Computed values

* Au5Ag6Ga (space group Immm), (001) surface, 11.9 Å film: DFT (LDA) density of states within about 0.2 eV of the Fermi energy 0.331 states/eV per atom
* orthorhombic Ag3Sn: DFT-r2SCAN density of states within about 0.2 eV of the Fermi energy 0.251 states/eV per atom
* AlV8 (110) (space group I4/mmm), 12.6 Å film: DFT-r2SCAN density of states within about 0.2 eV of the Fermi energy 1.414 states/eV per atom
* Pt2Sn5, slab cut parallel to the (10-11) plane, about 8 Å thick, with Pb for the outermost Sn: DFT-r2SCAN density of states within about 0.2 eV of the Fermi energy 0.369 states/eV per atom
* Au2SbSn (11-20) (space group R-3m), 6.1 Å film: DFT-r2SCAN density of states within about 0.2 eV of the Fermi energy 0.499 states/eV per atom
* YB2C (space group Pbam), (100) surface, 6.7 Å film: DFT-PBEsol density of states within about 0.2 eV of the Fermi energy 0.224 states/eV per atom
* CrIr4, slab cut parallel to the (110) plane, about 8 Å thick ({210} on the underlying cubic axes), with Co for the outermost Ir: SCAN+rVV10 density of states within about 0.2 eV of the Fermi energy 0.855 states/eV per atom, spin polarization P close to the Fermi level 21.38 %, largest atomic spin magnetic moment 2.286 μB
* Mn5Co (space group Cmmm), (100) surface, 7.0 Å film: DFT-PBEsol (remark: doubtful) density of states within about 0.2 eV of the Fermi energy 1.377 states/eV per atom, spin polarization P close to the Fermi level -11.68 %, largest atomic spin magnetic moment 3.113 μB
* YPd2ZnGa2 (space group P-3m1): DFT-PBEsol density of states within about 0.2 eV of the Fermi energy 0.429 states/eV per atom
* B2 CoZr: DFT-PBEsol (remark: not the ground state) density of states within about 0.2 eV of the Fermi energy 1.170 states/eV per atom, Fermi-surface average of v_F 3.816 10⁵ m/s, spin polarization P close to the Fermi level -11.14 %, largest atomic spin magnetic moment 0.522 μB
* IrZn2Ge (space group P63/mmc), (0001) surface, 8.2 Å film: rev-vdW-DF2 density of states within about 0.2 eV of the Fermi energy 0.253 states/eV per atom
* MgNb2Rh3 (110) (space group P4/mmm), 8.2 Å film: DFT-PBEsol density of states within about 0.2 eV of the Fermi energy 0.821 states/eV per atom
* AgBiMg (001) (space group P4/nmm), 20.6 Å film: EV93 density of states within about 0.2 eV of the Fermi energy 0.233 states/eV per atom
* CuOPU (space group P4/nmm): mBEEF density of states within about 0.2 eV of the Fermi energy 1.162 states/eV per atom, spin polarization P close to the Fermi level 97.77 %, largest atomic spin magnetic moment 2.073 μB; vs experiment: ordered moment = 2.42 μB (for U, 2 K, neutron powder diffraction)
* NbMo4SSe9 (space group Cm), sheet, 1 layer: mTASK density of states within about 0.2 eV of the Fermi energy 0.377 states/eV per atom
* AgNiO2 (100) (space group C2/m), 5.2 Å film: DFT-PBEsol density of states within about 0.2 eV of the Fermi energy 0.344 states/eV per atom, spin polarization P close to the Fermi level -35.30 %, largest atomic spin magnetic moment 0.620 μB
* Ni5Si, (010) film, about 11 Å thick, with Co for the outermost Ni: DFT-PBEsol density of states within about 0.2 eV of the Fermi energy 1.308 states/eV per atom, spin polarization P close to the Fermi level -54.69 %, largest atomic spin magnetic moment 1.538 μB
* Rh2ScSi (100) (space group I4/mmm), 8.2 Å film: optB88-vdW density of states within about 0.2 eV of the Fermi energy 0.450 states/eV per atom
* CaGaPt2Si (100) (space group P4/nmm), 6.2 Å film: HSE12s density of states within about 0.2 eV of the Fermi energy 0.357 states/eV per atom
* GdSi, slab cut parallel to the (010) plane, about 8 Å thick, with Zr for the outermost Gd: DFT-HSE06 density of states within about 0.2 eV of the Fermi energy 0.273 states/eV per atom, spin polarization P close to the Fermi level 24.32 %, largest atomic spin magnetic moment 7.117 μB
* Nb3Ru5Ti2, slab cut parallel to the (100) plane, about 13 Å thick ({211} on the underlying cubic axes), with Co for the outermost Ru: DFT-PBEsol density of states within about 0.2 eV of the Fermi energy 0.703 states/eV per atom
* CoCrP (010) (space group Pnma), 7.0 Å film: HLE17 density of states within about 0.2 eV of the Fermi energy 0.523 states/eV per atom, spin polarization P close to the Fermi level -8.34 %, largest atomic spin magnetic moment 3.872 μB
* FePt5 (110) (space group P4/mmm), 7.7 Å film: DFT-PBEsol (remark: doubtful) density of states within about 0.2 eV of the Fermi energy 1.213 states/eV per atom
* TiRhP (space group P-62m), (10-10) surface, 10.8 Å film: HSEsol density of states within about 0.2 eV of the Fermi energy 0.462 states/eV per atom